Calculated properties

HfPtSi2 (Pmn21) by DFT-PBEsol => density of states within about 0.2 eV of the Fermi level 0.289 states/eV per atom
cubic gallium mononitride, +0.8% uniaxial strain parallel to [001] by GFN1-xTB (tight binding) => volume 12.9 Å³ per atom [expt.: unstrained GaN (P63mc): volume 11.52 Å³/atom (diffraction)]
NbSiCSn (Pmm2) by DFT-PBEsol => density 6.284 g/cm³, mean distance to the nearest neighbour 2.133 Å, lattice constant a 2.963 Å, lattice constant b 3.080 Å, lattice constant c 7.290 Å, mean distance from the Nb site to its 4 nearest neighbours 2.787 Å
LaZnSn (Ima2), +1.6% uniaxial strain parallel to [010] by DFT-PBEsol => density of states within about 0.2 eV of the Fermi level 0.569 states/eV per atom
Pb2SiGe3 (Cm), +1.2% uniaxial strain along [001] by DFT-PBEsol => lattice constant a 14.17 Å, lattice constant b 4.248 Å, lattice constant c 6.152 Å, density 6.569 g/cm³, mean distance to the nearest neighbour 2.527 Å, shortest distance from Ge to its first shell of neighbours 2.412 Å
AgNi2Al (P3m1), biaxially strained by -1.2% in the (10-10) plane by DFT-PBE => density of states within about 0.2 eV of the Fermi level 0.956 states/eV per atom, mean Fermi velocity 2.539 10⁵ m/s, spin polarisation near the Fermi level -35.29 %, largest spin moment on one atom 0.334 μB, energy relative to the unstrained cell 2.674 meV/atom, mean in-plane stress, positive in tension -2.555 GPa
Mg5ZnTe6 (P31m), using the ZnCd5Te6 cell parameters by DFT-PBEsol => mean electron mass 0.16 electron masses
InGaPSb (Pm) by LAK => density of states within about 0.2 eV of the Fermi level 0.029 states/eV per atom
Mo3Sb7 (Im-3m) by revTPSS (remark: doubtful: it includes the strain energy of another functional's geometry) => energy of formation -0.09 eV per atom
zinc monoselenide (ZnSe), +1% uniaxial strain parallel to [111] by GW (G₀W₀@PBE) => theoretical smallest direct gap 2.309 eV [expt.: unstrained ZnSe (cubic, F-43m): band gap 2.67 eV (300 K)]
LaLuAl2O6 (R32), +1% biaxial strain in the (0001) plane by PBE0@PBE (remark: doubtful) => theoretical smallest direct gap 7.586 eV
AuAg2In3 (Amm2), -1% uniaxial strain along [100] by DFT (LDA) => longest distance from Au to its first shell of neighbours 3.296 Å, mean transverse strain 0.538 %